Simulation summary

compound; symmetry; case; expt.; method; result
Sc2MgSe4; Fd-3m, No. 227; using the MgSc2S4 cell parameters; -; DFT-PBE; hole effective mass m_h* harmonically averaged over directions 0.358 m0
BN; P-6m2, No. 187; -1.6% (0001) biaxial strain; unstrained BN (P-6m2): optical gap = 6.04 eV (deep-UV cryogenic micro-photoluminescence of the exciton); rev-vdW-DF2; theoretical E_g 4.38 eV
AlN; Fm-3m, No. 225; -; -; DFT-PBE; effective mass of electrons 0.41 m0
ZnHgCuCr; P4mm, No. 99; at a pressure of 8 GPa; -; DFT-PBEsol; volume per atom 14.0 A^3/atom